Li6Er(BO3)3 (space group P21/c) by hybrid DFT (HSE06) (remark: 4f levels left out) -> calculated minimum vertical gap between the valence and conduction bands 6.61 eV, calculated SOC-corrected band gap 6.61 eV
Ba₃Sr₄O₇ (space group #71) by hybrid DFT (HSE06) -> calculated minimum vertical gap between the valence and conduction bands 3.84 eV
IrSb₂ (space group #14) by hybrid DFT (HSE06) -> calculated minimum vertical gap between the valence and conduction bands 1.06 eV, calculated SOC-corrected band gap 0.82 eV [lab value: band gap 0.98 eV (polycrystal, from high-temperature transport measurements)]
ZnAu₂F₈ (space group #14) by hybrid DFT (HSE06) -> calculated minimum vertical gap between the valence and conduction bands 3.99 eV
Sr2CaTeO6 (space group P21/c) by hybrid DFT (HSE06) -> calculated minimum vertical gap between the valence and conduction bands 5.57 eV, calculated SOC-corrected band gap 5.48 eV [lab value: band gap 3.75 eV (monoclinic double perovskite, ceramic, UV-vis diffuse reflectance)]
pyrochlore Gd₂Hf₂O₇ by hybrid DFT (HSE06) -> calculated minimum vertical gap between the valence and conduction bands 5.01 eV
In₂SnBr₆ (space group #146) by HSE06+D3 -> calculated minimum vertical gap between the valence and conduction bands 2.60 eV, calculated SOC-corrected band gap 2.55 eV, crystal density 4.48 g/cm3, E_hull (compound itself excluded from the hull) 105 meV atom⁻¹
spinel Y2CdSe4 (space group Fd-3m) by hybrid DFT (HSE06) -> calculated minimum vertical gap between the valence and conduction bands 1.48 eV
In₃AsP₂ (space group #9) by hybrid DFT (HSE06) -> calculated minimum vertical gap between the valence and conduction bands 1.07 eV
MgSc₂Te₄ (space group #227) by HSEsol -> calculated minimum vertical gap between the valence and conduction bands 1.05 eV, crystal density 4.82 g/cm3, E_hull (compound itself excluded from the hull) 5 meV atom⁻¹
K₂Zn₅As₄ (space group #63) by hybrid DFT (HSE06) -> calculated minimum vertical gap between the valence and conduction bands 1.40 eV, calculated SOC-corrected band gap 1.01 eV
InGeSe (space group #166) by hybrid DFT (HSE06) -> calculated minimum vertical gap between the valence and conduction bands 0.75 eV
Be2TeSe (space group I-42d) by hybrid DFT (HSE06) -> calculated minimum vertical gap between the valence and conduction bands 2.94 eV, calculated SOC-corrected band gap 2.73 eV
AuS₂Br (space group #20) by hybrid DFT (HSE06) -> calculated minimum vertical gap between the valence and conduction bands 1.49 eV, calculated SOC-corrected band gap 1.44 eV
K₃BiAs₆Se₁₂ (space group #147) by hybrid DFT (HSE06) -> calculated minimum vertical gap between the valence and conduction bands 2.08 eV
HgGaAlS₄ (space group #82) by DFT (r2SCAN) -> calculated minimum vertical gap between the valence and conduction bands 2.39 eV
Mg(HSeO3)2 (space group P21/c) by hybrid DFT (HSE06) -> calculated minimum vertical gap between the valence and conduction bands 6.07 eV
BaSr₃Bi₂O (space group #107) by hybrid DFT (HSE06) -> calculated minimum vertical gap between the valence and conduction bands 1.29 eV, calculated SOC-corrected band gap 0.71 eV, crystal density 5.97 g/cm3, E_hull (compound itself excluded from the hull) -4 meV atom⁻¹
SrCaLaBiO₆ (space group #7) by hybrid DFT (HSE06) -> calculated minimum vertical gap between the valence and conduction bands 4.13 eV, calculated SOC-corrected band gap 3.77 eV, crystal density 6.23 g/cm3, E_hull (compound itself excluded from the hull) 51 meV atom⁻¹
Rb₂CdGeTe₄ (space group #121) by hybrid DFT (HSE06) -> calculated minimum vertical gap between the valence and conduction bands 1.64 eV, calculated SOC-corrected band gap 1.15 eV
ordered In₀.₇₅Al₀.₂₅P (space group #215) by hybrid DFT (HSE06) -> calculated minimum vertical gap between the valence and conduction bands 2.07 eV [lab value: In0.75Al0.25P (alloy, P63mc): band gap 2.05 eV (nanostructure, 300 K, cathodoluminescence)]
GeSb₄S₇ (space group #164) by hybrid DFT (HSE06) -> calculated minimum vertical gap between the valence and conduction bands 0.82 eV, calculated SOC-corrected band gap 0.73 eV
Ba₂S₃ (space group #109) by r2SCAN+rVV10 -> calculated minimum vertical gap between the valence and conduction bands 1.80 eV
CuHg₂AlSe₄ (space group #82) by hybrid DFT (HSE06) -> calculated minimum vertical gap between the valence and conduction bands 0.88 eV, calculated SOC-corrected band gap 0.79 eV
LiSr₄B₃N₆ (space group #229) by hybrid DFT (HSE06) -> calculated minimum vertical gap between the valence and conduction bands 4.17 eV
Ag₂HgSiSe₃S (space group #8) by HSE06+D3 -> calculated minimum vertical gap between the valence and conduction bands 1.33 eV, calculated SOC-corrected band gap 1.17 eV, crystal density 6.23 g/cm3, E_hull (compound itself excluded from the hull) 40 meV atom⁻¹
β-NaFeO2-type MgSnN₂ by r2SCANh -> calculated minimum vertical gap between the valence and conduction bands 2.26 eV, calculated SOC-corrected band gap 2.26 eV, crystal density 5.14 g/cm3, E_hull (compound itself excluded from the hull) -103 meV atom⁻¹ [lab value: MgSnN2 (alloy, Fm-3m): band gap 2.3 eV]
ZnIn₂SnO₆ (space group #146) by hybrid DFT (HSE06) -> calculated minimum vertical gap between the valence and conduction bands 3.02 eV, crystal density 7.05 g/cm3, E_hull (compound itself excluded from the hull) 47 meV atom⁻¹
K₄Fe₄(PO₄)₅ (space group #9) by r2SCAN+U -> calculated minimum vertical gap between the valence and conduction bands 0.66 eV
SrAg2SnS4 (space group I222) by hybrid DFT (HSE06) -> calculated minimum vertical gap between the valence and conduction bands 2.01 eV, calculated SOC-corrected band gap 1.14 eV, crystal density 4.69 g/cm3, E_hull (compound itself excluded from the hull) 1 meV atom⁻¹
C40 MoSi₂ by hybrid DFT (HSE06) -> calculated minimum vertical gap between the valence and conduction bands 1.11 eV, calculated SOC-corrected band gap 0.53 eV
KSbO₂ (space group #15) by hybrid DFT (HSE06) -> calculated minimum vertical gap between the valence and conduction bands 2.91 eV, calculated SOC-corrected band gap 2.91 eV